compound	space group	case	functional	result	experiment
α-CsCl	Pm-3m	-	DFT-PBEsol	cell volume per atom 33.7 Å³/atom	volume = 34.84 Å³/atom (diffraction)
BaSi2	P-3m1	fixed CaSi2 cell	DFT-PBEsol	electronic density of states near the Fermi level (within about 0.2 eV) 0.350 states/eV per atom; avg. Fermi velocity v_F 5.990 10⁵ m/s; direction-averaged Drude plasma frequency 4.499 eV; unscreened plasma frequency along c 3.701 eV; direction-averaged ρλ 17.56 10⁻¹⁶ Ω m²; ρλ figure of merit for basal-plane transport 15.57 10⁻¹⁶ Ω m²	-